Task: estimate the LDA result for VLiCs2S4 (Fddd, orthorhombic).
Answer: mean electron mass 1.32 m_e

Task: estimate the optB88-vdW result for NiAs-type SnPt.
Answer: volume 21.6 Å³/atom
In the lab, it shows a volume of 19.91 Å³/atom (diffraction).

Task: estimate the GGA-PBEsol result for Pb2Sn3Si (P3m1, trigonal) (at the lattice parameters of Sn3Ge2Si).
Answer: density of states within about 0.2 eV of the Fermi level 0.140 states/eV per atom

Task: estimate the PBEsol+D3(BJ) result for SrLi4N2 (I41/amd, tetragonal) (biaxially strained by -1.5% in the (001) plane, cell otherwise fixed).
Answer: hole mass (harmonic mean over directions) 4.059 m_e